Formula & Space group & System & Method & Remark & Result & observed \\
\hline
B2 CoGa & - & point defect Ca_Ga, 12.5% Ca doping & r2SCAN meta-GGA & - & cell parameter a 2.896 angstrom; avg. dopant–NN distance (8 neighbors) 2.617 angstrom; atomic volume change ΔΩ/Ω_0 5.564 % & - \\
CsPbI3 & Cmcm & - & HSE06 hybrid DFT & - & cell parameter a 4.797 angstrom; b-axis lattice constant 16.13 angstrom; lattice constant c 12.34 angstrom; mass density 5.013 g/cc; mean nearest-neighbour distance 3.373 angstrom; min. internuclear distance 3.226 angstrom & - \\
TiNi4Cu3 & Fmmm & - & r2SCAN meta-GGA & - & cell parameter a 5.170 angstrom; b-axis lattice constant 5.173 angstrom; lattice constant c 13.55 angstrom & - \\
Ti4Al & Imma & - & r2SCAN meta-GGA & - & cell parameter a 4.463 angstrom; b-axis lattice constant 5.593 angstrom; lattice constant c 13.26 angstrom; mass density 4.383 g/cc; mean nearest-neighbour distance 2.691 angstrom; min. internuclear distance 2.610 angstrom & - \\
ZrAuGa & - & (110) film, about 13 Å thick & DFT (PBEsol) & - & cell parameter a 4.401 angstrom; b-axis lattice constant 6.224 angstrom; mean nearest-neighbour distance 2.655 angstrom; thickness d from the bottommost to the topmost atom 11.02 angstrom & - \\
In3GaN2As2 & Cmm2 & - & r2SCAN meta-GGA & - & cell parameter a 7.560 angstrom; b-axis lattice constant 7.790 angstrom; lattice constant c 5.431 angstrom & - \\
layered perovskite Sr2MoO4 & - & - & r2SCAN meta-GGA & - & cell parameter a 3.900 angstrom; lattice constant c 12.89 angstrom; mass density 5.678 g/cc; mean nearest-neighbour distance 2.130 angstrom; Mo–neighbour distance averaged over the 6 closest atoms 2.001 angstrom & a = 3.918, c = 12.854 Å (powder X-ray diffraction) \\
NbW4S8Se2 & Cm & - & r²SCAN+rVV10 & - & cell parameter a 27.25 angstrom; b-axis lattice constant 3.238 angstrom; lattice constant c 6.489 angstrom & - \\
T′-La2CuO4 & I4/mmm & Nb substituting for La, 1 in 10 & r2SCAN meta-GGA & - & cell parameter a 4.000 angstrom; lattice constant c 12.43 angstrom; avg. dopant–NN distance (4 neighbors) 1.947 angstrom; atomic volume change ΔΩ/Ω_0 -1.177 % & - \\
LaCu4Ga & F-43m & point defect Au_Cu, 1-in-16 replacement & r2SCAN meta-GGA & - & cell parameter a 7.286 angstrom; avg. dopant–NN distance (6 neighbors) 2.670 angstrom; atomic volume change ΔΩ/Ω_0 2.189 % & - \\
1T-SiTe2 & - & point defect I_Te, 1-in-36 replacement & r²SCAN+D3(BJ) & - & cell parameter a 3.792 angstrom; lattice constant c 6.749 angstrom; avg. dopant–NN distance (3 neighbors) 2.988 angstrom; atomic volume change ΔΩ/Ω_0 0.746 % & - \\
PtPd5Ag4 & P4/mmm & - & r2SCAN meta-GGA & - & cell parameter a 2.803 angstrom; lattice constant c 20.12 angstrom; mass density 12.18 g/cc; mean nearest-neighbour distance 2.793 angstrom; min. internuclear distance 2.770 angstrom & - \\
CuAsO4 & I-4 & Au substituting for Cu, 1 in 4 & r2SCAN meta-GGA & - & cell parameter a 5.738 angstrom; lattice constant c 4.723 angstrom; avg. dopant–NN distance (4 neighbors) 1.984 angstrom; atomic volume change ΔΩ/Ω_0 1.676 % & - \\
Hf2Zr5TaN8 & P1 & point defect C_N (site 8 of 8), 1-in-16 replacement & r2SCAN meta-GGA & - & cell parameter a 3.155 angstrom; b-axis lattice constant 6.314 angstrom; lattice constant c 9.991 angstrom; avg. dopant–NN distance (6 neighbors) 2.281 angstrom; atomic volume change ΔΩ/Ω_0 0.506 % & - \\
ordered Sn0.25Ge0.75 & R3m & - & r2SCAN meta-GGA & - & cell parameter a 4.180 angstrom; lattice constant c 20.51 angstrom; mass density 5.404 g/cc; mean nearest-neighbour distance 2.510 angstrom; smallest separation between two non-hydrogen atoms 2.456 angstrom & - \\
LuAgTe2 & P-3m1 & point defect I_Te, 1-in-18 replacement & r2SCAN meta-GGA & - & cell parameter a 4.305 angstrom; lattice constant c 7.004 angstrom; avg. dopant–NN distance (6 neighbors) 3.232 angstrom; atomic volume change ΔΩ/Ω_0 0.155 % & - \\
Ir7SbSi10 & Cm & small pair separation & r2SCAN meta-GGA & - & cell parameter a 12.04 angstrom; b-axis lattice constant 7.505 angstrom; lattice constant c 12.76 angstrom; shortest Sb–Sb distance 2.909 angstrom & - \\
BiSb2GaTe6 & P1 & Se substituting for Te (site 2 of 6), 1 in 18 & rVV10 & doubtful: the cells may differ in a second way, such as a distortion that only some of them made, so their differences needn't come from the stated change & cell parameter a 4.357 angstrom; b-axis lattice constant 7.540 angstrom; lattice constant c 10.56 angstrom; avg. dopant–NN distance 2.499 angstrom; atomic volume change ΔΩ/Ω_0 1.040 % & - \\
Ga7P2As3Sb2 & R3m & N substituting for P (site 1 of 2), 25% N & r2SCAN meta-GGA & - & cell parameter a 4.034 angstrom; lattice constant c 68.95 angstrom; avg. dopant–NN distance (4 neighbors) 2.271 angstrom; atomic volume change ΔΩ/Ω_0 -2.575 % & - \\
TaVGe & Pnma & - & r2SCAN meta-GGA & - & cell parameter a 6.590 angstrom; b-axis lattice constant 3.444 angstrom; lattice constant c 8.000 angstrom; mass density 11.14 g/cc; mean nearest-neighbour distance 2.529 angstrom; min. internuclear distance 2.474 angstrom & - \\
Nb3NiSe6 & P6_322 & point defect Co_Ni, 1-in-4 replacement & r2SCAN meta-GGA & not the ground state & cell parameter a 6.050 angstrom; lattice constant c 12.59 angstrom; avg. dopant–NN distance (6 neighbors) 2.527 angstrom; atomic volume change ΔΩ/Ω_0 0.152 % & - \\
FeSi-type RuSi & - & - & r2SCAN meta-GGA & - & cell parameter a 4.710 angstrom & a = 4.706 Å \\
MgYAu2Zn2 & P-3m1 & point defect Cd_Zn, 1-in-12 replacement & r2SCAN meta-GGA & - & cell parameter a 4.483 angstrom; lattice constant c 6.574 angstrom; avg. dopant–NN distance (10 neighbors) 2.988 angstrom; atomic volume change ΔΩ/Ω_0 0.914 % & - \\
delafossite LaCuO2 & - & point defect Er_La, 1-in-13 replacement & DFT (PBEsol) & - & cell parameter a 3.799 angstrom; lattice constant c 16.76 angstrom; avg. dopant–NN distance (6 neighbors) 2.295 angstrom; atomic volume change ΔΩ/Ω_0 -1.255 % & - \\